r²SCAN run on hexagonal Au3Ni (P6_3/mmc) finished: cell volume per atom = 15.8 A^3/atom
HSE run on geikielite (MgTiO3) (R-3) finished: computed VBM–CBM gap = 5.30 eV; vs measured: band gap 3.7 eV (298 K)
r²SCAN+D3(BJ)-ATM run on TiO2-II finished: cell volume per atom = 10.2 A^3/atom; vs measured: TiO2 (P42/mnm): volume 10.39 Å³/atom (diffraction)
HSE run on hexagonal CsLuO2 (P6_3/mmc) (remark: without LO-TO splitting) finished: ω_max(Γ) = 485 cm^-1
MACE-MPA-0 (machine-learned potential) run on orthorhombic TaZr2Mn (Immm), on the lattice of TaNb2Mn finished: lowest ω_opt(Γ) (< 0 if imaginary) = 79.81 cm^-1
PET-OMat-S (machine-learned potential) run on cubic Li3VSe4 (P-43m) finished: shear modulus (VRH average) = 4.22 GPa, VRH-averaged elastic modulus E = 11.04 GPa, elastic tensor component C11 = 24.04 GPa, elastic tensor component C12 = 2.39 GPa, elastic tensor component C44 = 1.97 GPa, Poisson's ratio (Voigt–Reuss–Hill average) = 0.308
r²SCAN+D3(BJ)-ATM run on orthorhombic Sc2Al3AgSe8 (Imm2) finished: hole effective mass mh* harmonically averaged over directions = 0.443 m0
HISS run on tetragonal Y2Sb (P4/nmm) finished: density of states N(E) averaged over approximately EF ± 0.2 eV = 0.628 states/eV per atom, shear modulus (VRH average) = 42.48 GPa, VRH-averaged elastic modulus E = 105.0 GPa, elastic tensor component C11 = 106.8 GPa, elastic tensor component C12 = 46.55 GPa, elastic tensor component C13 = 32.89 GPa
SevenNet-0 (machine-learned potential) run on TiMo2RuN4 (P-3m1) (remark: doubtful: the cell is unstable against strain in DFT) finished: elastic tensor component C44 = 39.26 GPa, Poisson's ratio (Voigt–Reuss–Hill average) = 0.399, vL (polycrystal) = 7.604 km s⁻¹, isotropic aggregate VS = 3.124 km s⁻¹, θD^el = 484.6 K
r²SCAN run on PdIn2SnBi (P3m1), on the lattice of CuIn2SnBi (remark: without LO-TO splitting) finished: ω_max(Γ) = 165 cm^-1
GGA-PBEsol run on CaAg2SiS3Se (P1) finished: cell volume per atom = 21.2 A^3/atom
r²SCAN run on trigonal MoGe2C3 (P3m1), on the lattice of MoSi2C3 finished: lowest ω_opt(Γ) (< 0 if imaginary) = 89.31 cm^-1
GGA-PBEsol run on rock-salt CaO (Fm-3m), -1.6% biaxial strain in the (111) plane finished: total (electronic + ionic) dielectric constant = 14.8; vs measured: unstrained CaO (Fm-3m): static permittivity 11.8 (ceramic, at 1 MHz)
HSE run on Mn2B (I4/mcm) finished: density of states N(E) averaged over approximately EF ± 0.4 eV = 0.525 states/eV per atom
HSE12s+SOC run on rhombohedral ordered In1.5Al0.5O3 (R3) finished: cell volume per atom = 11.3 A^3/atom
DD-r²SCANH run on Si2C3 (I-4m2), at 5 GPa finished: computed smallest valence-to-conduction band gap at the same k-point = 2.818 eV
SevenNet-l3i5 (machine-learned potential) run on SnIn2GeN4 (I-42m) finished: lowest ω_opt(Γ) (< 0 if imaginary) = 81.60 cm^-1
HSE12s run on rhombohedral Y3ScC2 (R-3m) finished: isotropic aggregate VS = 3.014 km s⁻¹, θD^el = 357.9 K
GFN1-xTB (tight binding) run on MoTi3C4 (I4/mmm) finished: cell volume per atom = 9.8 A^3/atom
HISS run on Cu3Au-type Pt3In, +1.6% biaxial strain in the (111) plane finished: lowest ω_opt(Γ) (< 0 if imaginary) = 101.6 cm^-1
HISS run on tetragonal Fr2BaCl4 (I4/mmm), on the lattice of Fr2PbCl4 finished: lowest ω_opt(Γ) (< 0 if imaginary) = -42.58 cm^-1
GGA-PBEsol run on Sc2Ga3N5 (Imm2) finished: ΔEf = -0.98 eV/atom
PET-OMAD-S (machine-learned potential) run on CsRb4I2Cl3 (Immm) finished: compression modulus = 12 GPa
PET-OMat-S (machine-learned potential) run on trigonal YZr3Al8 (P3m1) finished: elastic tensor component C44 = 76.48 GPa, Poisson's ratio (Voigt–Reuss–Hill average) = 0.194, vL (polycrystal) = 6.869 km s⁻¹, isotropic aggregate VS = 4.232 km s⁻¹, θD^el = 526.9 K